First-principles data

Compound  Symmetry  System  measured  Theory  Cell volume per atom [Å³/atom]
Ni6Ge2P  P-62m, no. 189  at a pressure of 2 GPa  -  PET-MAD-S 1.6 (machine-learned potential)  11
YF3  Pnma, no. 62  -  volume 11.95 Å³/atom (diffraction)  DFT (PBE)  13